Computed values

Compound & Space group & Case & measured & Theory & Remark & Result \\
\hline
tetragonal As2 Cd1 Pb1 & P-4m2, #115 & under 8 GPa & - & DFT (PBE) & - & dilatation ΔV/V -12.83 % \\
orthorhombic C1 N3 Ti4 & Pmmm, #47 & - & - & DFT (PBEsol) & - & mean atomic volume 9.4 Å3/atom \\
trigonal ordered Mg0.5Zn0.5O & P3m1, #156 & - & - & PBEsol+U & - & isotropic shear modulus μ (Hill approximation) 46.56 GPa; VRH Young's modulus 125.2 GPa; relative energy vs. the Pmn21 polymorph 0.97 meV/atom \\
hexagonal ordered CaS0.5Te0.5 & P-6m2, #187 & - & - & DFT (LDA) & - & static relative permittivity 12.0 \\
cubic Co1 Ni2 Pd1 & F-43m, #216 & - & - & optB88-vdW & doubtful: it includes the strain energy of another functional's geometry & E_f 0.16 eV per atom \\
tetragonal Ce1 In3 Rh1 Zn2 & P-4m2, #115 & - & - & MACE-MPA-0 (machine-learned potential) & - & elastic tensor component C44 47.03 GPa \\
tetragonal Al4 Cu1 Pt1 & P4/mmm, #123 & - & - & TPSS & - & DOS within ~0.2 eV of EF 0.355 states/eV per atom \\
tetragonal ordered Hf0.5Zr0.5O2 & P-4m2, #115 & biaxially strained by +3% in the (001) plane, cell otherwise fixed & - & PET-OMat-S (machine-learned potential) & - & strain energy 34.29 meV/atom; mean in-plane normal stress in the tension-positive convention 14.95 GPa \\
orthorhombic Al4 Au1 Li1 & Cccm, #66 & - & - & PET-OMat-S (machine-learned potential) & - & lowest Γ-point phonon frequency excluding acoustic modes (imaginary reported as negative) -75.11 1/cm \\
cubic ruthenium monosilicide & P213, #198 & with the lattice vectors of CoSi & - & MACE-MPA-0 (machine-learned potential) & without LO-TO splitting & top zone-centre optical mode 543 1/cm \\
rhombohedral Co1 Lu1 Mn1 O4 & R3m, #160 & under biaxial strain of -1.5% in the (0001) plane & - & DFT (PBE) & - & mean atomic volume 12.0 Å3/atom \\
tetragonal rutile vanadium(IV) oxide & - & - & - & rSCAN & - & DOS within ~0.2 eV of EF 0.459 states/eV per atom; near-EF spin polarization 100 %; max. atomic spin moment ms 1.116 Bohr magnetons \\
Pb5S3Te2 & R-3m & - & - & DFT (PBEsol) & - & unit cell dimension a 4.324 Å; lattice parameter c 52.90 Å; D_calc 8.067 g/cm³; ⟨dNN⟩ 3.015 Å; minimum first-shell coordination distance d_min of Te 3.188 Å; distance from tellurium to the furthest atom in its first coordination sphere 3.191 Å \\
MgTiO3 & C2/c & - & MgTiO3 (R-3): highest zone-centre phonon = 714 cm⁻¹ (powder, 293 K, Raman spectroscopy) & SevenNet-0 (machine-learned potential) & without LO-TO splitting & top zone-centre optical mode 821 1/cm \\
beta′-AgZn & - & - & C11 = 101.9 GPa (ultrasonic pulse-echo data of Matsuo 1980), C44 = 54.8 GPa (ultrasonic pulse-echo data of Matsuo 1980) & PET-OMat-S (machine-learned potential) & - & isotropic shear modulus μ (Hill approximation) 20.40 GPa; VRH Young's modulus 56.69 GPa; elastic tensor component C11 89.83 GPa; elastic tensor component C12 83.38 GPa; elastic tensor component C44 53.53 GPa; VRH Poisson's ratio 0.390 \\
trigonal ordered Si0.5Ge0.5 & P-3m1, #164 & - & - & DFT (PBE) & - & electron effective mass m* 0.22 mₑ \\
skutterudite iridium triantimonide & - & -1.6% uniaxial deformation along [111] & - & DFT (r2SCAN) & - & lowest Γ-point phonon frequency excluding acoustic modes (imaginary reported as negative) 85.30 1/cm \\
trigonal ordered Al0.5Ga0.5N & P3m1, #156 & -0.5% uniaxial deformation along [1-100] & - & DFT (LDA) & - & mean atomic volume 10.7 Å3/atom \\
trigonal As1 In3 P2 & P3m1, #156 & - & - & PET-MAD-S 1.6 (machine-learned potential) & - & E_f -0.37 eV per atom \\
iron monosulfide & - & two-dimensional crystal, uniaxial ΔL/L0 = -1.5% along the in-plane direction orthogonal to a shortest lattice vector & - & DFT (PBEsol) & - & workfunction 4.86 eV \\
rhombohedral Al2 Ga1 In4 P7 & R3m, #160 & under 0.5 GPa & - & GFN1-xTB (tight binding) & - & mean atomic volume 24.0 Å3/atom \\
MoN & P63/mmc & +1.6% uniaxial strain along [0001] & unstrained MoN (P63mc): volume = 10.01 Å³/atom (diffraction) & DFT (LDA) & - & mean atomic volume 9.8 Å3/atom \\
SiO2 & C2/c & - & SiO2 (amorphous): electron mass = 0.5 m_e (film, tunnelling effective mass, thermally grown thin oxide, Fowler-Nordheim tunnelling) & DFT (PBEsol) & - & electron effective mass m* 0.55 mₑ \\
monoclinic As2 Cu2 S3 Se2 Te1 & Cm, #8 & - & - & PBE+rVV10L & doubtful: it includes the strain energy of another functional's geometry & E_f -0.01 eV per atom \\